First-principles data

r2SCAN meta-GGA run on La3Ir2Ge4 (space group C2/m) finished: cell volume per atom = 23.0 Å³ per atom
r2SCAN meta-GGA run on Zr-Ru-Al compound ZrRuAl (space group Cmcm) finished: cell volume per atom = 17.1 Å³ per atom
r2SCAN meta-GGA run on KGaMo2O8 (potassium gallium molybdenum oxide) (space group C2/c) finished: cell volume per atom = 16.3 Å³ per atom
r2SCAN meta-GGA run on Pd-Au compound Pd5Au (space group C2/m) finished: cell volume per atom = 15.4 Å³ per atom
r2SCAN+U run on AuV2O6 (gold vanadium oxide) (space group P-1) finished: cell volume per atom = 13.6 Å³ per atom
r2SCAN meta-GGA run on Ba2Sr3Ge3Si4 (space group P-62m) finished: cell volume per atom = 27.2 Å³ per atom
r2SCAN+rVV10 run on Y4AuTeSe2 (space group P2/m) finished: cell volume per atom = 25.6 Å³ per atom
r2SCAN+rVV10 run on potassium hexachloroniobate(V) (space group C2/c) finished: cell volume per atom = 25.9 Å³ per atom
r2SCAN meta-GGA run on Zr2Mn4Ga3C3 (space group C2/c) finished: cell volume per atom = 12.7 Å³ per atom
r2SCAN+rVV10 run on CsCr5Te8 (space group C2/m) finished: cell volume per atom = 27.5 Å³ per atom
r2SCAN meta-GGA run on Na4PrPu3S8 (sodium praseodymium plutonium sulfide) (space group R-3m) finished: cell volume per atom = 24.1 Å³ per atom
r2SCAN meta-GGA run on Na2Rh2GeO6 (space group C2/m) finished: cell volume per atom = 11.4 Å³ per atom
r2SCAN meta-GGA run on Ni8GaSi2 (space group C2/m) finished: cell volume per atom = 10.8 Å³ per atom
r2SCAN+rVV10 run on CsLaCuCl6 (cesium lanthanum copper chloride) (space group C2) finished: cell volume per atom = 32.8 Å³ per atom
r2SCAN meta-GGA run on CeMgPd2As2 (space group P-3m1) finished: cell volume per atom = 18.8 Å³ per atom
r2SCAN meta-GGA run on SrPd2Sb2 (space group P21/m) finished: cell volume per atom = 23.5 Å³ per atom
r2SCAN meta-GGA run on Mg-Ni-Zn compound MgNi4Zn (space group F-43m) finished: cell volume per atom = 12.2 Å³ per atom
r2SCAN+rVV10 run on Cs2TiSe3 (cesium titanium selenide) (space group Cmcm) finished: cell volume per atom = 34.3 Å³ per atom
r2SCAN+rVV10 run on C14H10MnN6O4 (space group Cc) finished: cell volume per atom = 11.3 Å³ per atom
r2SCAN meta-GGA run on NaCe4N5 (sodium cerium nitride) (space group C2/m) finished: cell volume per atom = 16.1 Å³ per atom
r2SCAN+rVV10 run on TmBiCl6 (thulium bismuth chloride) (space group C2) finished: cell volume per atom = 29.8 Å³ per atom
r2SCAN+rVV10 run on Sr3La3ScSe8 (strontium lanthanum scandium selenide) (space group R-3m) finished: cell volume per atom = 30.0 Å³ per atom
r2SCAN meta-GGA run on Pd5Sb (palladium antimonide) (space group C2/m) finished: cell volume per atom = 15.7 Å³ per atom
r2SCAN meta-GGA run on Na2Hg3S4 (sodium mercury sulfide) (space group Pbca) finished: cell volume per atom = 24.0 Å³ per atom
r2SCAN+rVV10 run on C2H7NS (space group Cc) finished: cell volume per atom = 9.3 Å³ per atom [experiment: volume = 9.54 Å³/atom (193 K, diffraction)]
r2SCAN meta-GGA run on Mg-Ti compound MgTi (space group Pmmn) finished: cell volume per atom = 19.6 Å³ per atom
r2SCAN meta-GGA run on K2BaYF8 (potassium barium yttrium fluoride) (space group I-4m2) finished: cell volume per atom = 17.5 Å³ per atom
r2SCAN meta-GGA run on LiSrInO3 (lithium strontium indium oxide) (space group P2_1/m) finished: cell volume per atom = 13.0 Å³ per atom
r2SCAN+U run on PaMo4O12 (protactinium molybdenum oxide) (space group I4/mmm) finished: cell volume per atom = 13.3 Å³ per atom
r2SCAN+rVV10 run on iridium diselenide (space group P-1) finished: cell volume per atom = 21.4 Å³ per atom [experiment: IrSe2 (Pnma): volume = 19.35 Å³/atom (diffraction)]
r2SCAN meta-GGA run on Ti-Cr-Pt compound TiCr2Pt9 (space group P4/mmm) finished: cell volume per atom = 14.9 Å³ per atom
r2SCAN meta-GGA run on SmAu3Al7 (space group R-3c) finished: cell volume per atom = 18.0 Å³ per atom [experiment: volume = 17.86 Å³/atom (diffraction)]